Simulation summary

Crystal; Space group; Case; Functional; Result; measured
Ho2O2S; P-3m1; -; B3LYP; net magnetization 1.60 μ_B/atom; -
8H-SiC; -; ε_biax = +0.75% in the (0001) plane; Tersoff (force field); cell volume per atom 10.5 Å³/atom; unstrained SiC (8-layer polytype, P63mc): volume 10.34 Å³/atom (diffraction)